Simulation summary

MgCd2ZnTe4 (space group Pm) by r2SCAN meta-GGA => volume per atom 33.1 Å³/atom
Mn2FeNi (space group P4/mmm) by PET-MAD-S 1.6 (machine-learned potential) => volume per atom 10.3 Å³/atom
Hf2Zr3O10 (space group R-3m), -3% uniaxial strain along [0001] by PET-MAD-S 1.6 (machine-learned potential) => volume per atom 10.8 Å³/atom
wurtzite indium monoantimonide, optimized starting from the Cmc2_1 phase by PBE+D4 => volume per atom 35.0 Å³/atom [measured: InSb (F-43m): volume = 33.85 Å³/atom (diffraction)]
PdPt (space group Imma) by MACE-MPA-0 (machine-learned potential) => volume per atom 15.4 Å³/atom
Fe6PtCo (space group P4/mmm), -3% biaxial strain in the (110) plane by MACE-MPA-0 (machine-learned potential) => volume per atom 12.3 Å³/atom
Ni2SnBi (space group P-6m2), at 16 GPa by GGA-PBEsol => volume per atom 16.0 Å³/atom
Pb3Hf2SnO9 (space group P4/mmm), at 3 GPa by CHGNet 0.3.0 (machine-learned potential) => volume per atom 14.0 Å³/atom
fct iron platinum by GGA-PBEsol => volume per atom 13.4 Å³/atom [measured: volume = 13.70 Å³/atom (diffraction)]
TaZr2TiO8 (space group C2/m) by MACE-MPA-0 (machine-learned potential) => volume per atom 12.4 Å³/atom
wurtzite zinc monosulfide (space group P6_3mc), hexagonal wurtzite as starting point by GGA-PBE => volume per atom 20.2 Å³/atom [measured: volume = 19.81 Å³/atom (diffraction)]
Pb (space group Im-3m) by optB86b-vdW => volume per atom 30.6 Å³/atom [measured: Pb (Fm-3m): volume = 30.32 Å³/atom (diffraction)]